Simulation summary

| crystal | symmetry | experiment | theory | result |
|---|---|---|---|---|
| Mn₂KF₆ | #46 | - | r2SCAN+U | crystallographic density Dx 2.96 g/cc |
| PdCs₂Br₅ | #107 | - | HSEsol | formation enthalpy -1.20 eV per atom |
| PbPd₂Dy₂ | #127 | volume = 21.96 Å³/atom (diffraction) | DFT-PBE | mean atomic volume 22.8 Å³/atom |
| U₃BaTe₅ | #63 | - | DFT-PBE | formation enthalpy -0.83 eV per atom |
| Cr₂LiB₃ | #194 | - | DFT (r2SCAN) | total magnetic moment per atom 0.00 μB per atom |
| Li2GaAlO4 | C2/m | - | DFT (r2SCAN) | computed E_gap 5.71 eV |
| TlCuSe | Cmcm | - | DFT (r2SCAN) | mean atomic volume 27.1 Å³/atom |
| SnLi₄S₄ | #80 | - | DFT (r2SCAN) | total magnetic moment per atom 0.00 μB per atom |
| GaPd₃Ho₃Ge₂ | #189 | - | DFT-PBE | mean atomic volume 19.3 Å³/atom |
| Bi₃O₄HS | #36 | - | r2SCAN with spin-orbit coupling | spin splitting at the top of the valence band with the r2SCAN meta-GGA 0.000 meV; r2SCAN spin splitting at the conduction band minimum 38 meV; r²SCAN conduction-band-edge Rashba constant 0.36 eV Å; r²SCAN single-axis weight of the spin polarisation at the bottom of the conduction band 97 %; overall proportion of CBM spin polarization along one axis from r2SCAN 96 % |
| NiHfSi | #62 | - | DFT-PBEsol | crystallographic density Dx 10.31 g/cc; D(EF) 0.15 per eV per atom |
| Sr3Fe2O4Cl2 | I4/mmm | - | DFT (r2SCAN) | mean atomic volume 16.5 Å³/atom |